Calculated properties

DFT-r2SCAN gives UCo2Si2 in I4/mmm an elastic shear modulus of 96.3 GPa and a Young's modulus (Y) of 239 GPa.

DFT-PBE predicts that CaLaIO6 in P-31c (spin-unpolarized) has a formation energy per atom of -1.9 eV per atom.

DFT-r2SCAN gives HfMoO5 in P21/c a net spin moment of 0.0 Bohr magnetons per atom.

DFT-HSE06 predicts that BaPbBr4 in Pmn21 has a computed energy band gap of 4.0 eV.

DFT-PBE predicts that 3R-NbSe2 has a net spin moment of 0.0 Bohr magnetons per atom.

r2SCAN+U+rVV10 predicts that CaLaMnO4 in P4/nmm has a mass density of 5.51 g/cm3 and a ΔE vs. competing phases of 78 meV/atom.

DFT-r2SCAN gives CoCu2 in P-3m1 (remark: the magnetic order is undecided) a net spin moment of 0.6 Bohr magnetons per atom.

DFT-PBE predicts that PrSeCl in Pnma has a volume per atom of 25 Å3/atom.

DFT-PBE gives CsAlMo2O8 in P-3m1 a volume per atom of 19 Å3/atom. In experiments on CsAlMo2O8 (P-3m1), the volume is 17.87 Å³/atom (diffraction).

DFT-PBE predicts that ZrOF2 in C2/m has a volume per atom of 13 Å3/atom.

DFT-PBE predicts that TbCr2Si2 in I4/mmm (spin-unpolarized) has a volume per atom of 16 Å3/atom.

r2SCAN+rVV10 gives chalcopyrite AgInSe2 a mass density of 5.71 g/cm3 and a ΔE vs. competing phases of -25 meV/atom. In experiments on it, the density is 5.81 g/cm³ (chalcopyrite, X-ray).

r2SCAN+rVV10 predicts that La3Br2 in P-3m1 has a formation energy per atom of -1.1 eV per atom.

r2SCAN+rVV10 gives Lu2Bi2Hf3S12 in P1 a volume per atom of 24 Å3/atom.

vdW-DF3-opt2 gives InSe in C2/m a formation energy per atom of -0.4 eV per atom. In the lab, InSe (phase not stated) shows a formation enthalpy of -118 kJ/mol (powder, 298.15 K, uncertainty 13 kJ/mol, auxiliary data not documented, oxygen combustion calorimetry).

r2SCAN+rVV10 gives Cs2Co3Se4 in Ibam a formation energy per atom of -0.7 eV per atom.

r2SCAN+rVV10 predicts that PbTaO4 in P-1 has a volume per atom of 13 Å3/atom.

r2SCAN+rVV10 predicts that KVMoO6 in P21 has a K0 of 57 GPa.

spin-polarised G0W0@HSE06 gives MnO in P-6m2 (start: HSE06) a separation between the conduction band edge and the lowest unoccupied d level in G₀W₀ starting from HSE06 of 1.75 eV.

r2SCAN+U gives NiFe2O4 in C2/m a max. atomic moment of 3.95 Bohr magnetons. In experiments on NiFe2O4 (inverse spinel, Fd-3m), the ordered moment is 4.73 μB (for Fe, octahedral B site, neutron diffraction).

DFT-r2SCAN gives Mg3Co5B2 in Pbam (spin-unpolarized) a mass density of 5.85 g/cm3, an atomization energy per atom of 4.13 eV per atom and a D(EF) of 0.544 per eV per atom.

DFT-r2SCAN predicts that TlYb2AsTe4 in Cmm2 has a volume per atom of 31 Å3/atom.

DFT-r2SCAN gives SrY2Sc2O7 in I4/mmm a mass density of 4.79 g/cm3, a ΔE vs. competing phases of 116 meV/atom and an atomization energy per atom of 6.79 eV per atom.

r2SCANh predicts that TlZr2O5F in Cm has a formation energy per atom of -2.9 eV per atom.

DFT-r2SCAN gives K2BaVAs2 in C2/m a mass density of 3.57 g/cm3, an atomization energy per atom of 3.01 eV per atom and a D(EF) of 0.22 per eV per atom.

r2SCAN+U fit to orders predicts that ilmenite CoMnO3 (transition: Curie) has a Curie temperature TC in the mean-field approximation (energy-mapping method) of 277 K, a Weiss constant from a fit to ordered spin states of -159 K and a spin-wave bandwidth (total-energy mapping method) of 57 meV.

r2SCAN+rVV10 gives Li2PbSiS4 in I-42m a mass density of 3.90 g/cm3, a ΔE vs. competing phases of -25 meV/atom and an atomization energy per atom of 4.03 eV per atom.

DFT-r2SCAN gives rutile ZnF2 in P42/mnm a hydrolysis energy (forming HF) of 0.30 eV per H₂O.

DFT-r2SCAN predicts that ScTiSi2 in Amm2 has a volume per atom of 16 Å3/atom.

DFT-r2SCAN gives NaTcO(AsO4) in Pna21 a mass density of 4.06 g/cm3, a ΔE vs. competing phases of 31 meV/atom and an atomization energy per atom of 4.69 eV per atom.

DFT-r2SCAN predicts that Ti2MoZn in Fm-3m has a net spin moment of 0.0 Bohr magnetons per atom.

r2SCAN+rVV10 gives V2FeBeP2 in P-4m2 a volume per atom of 11 Å3/atom.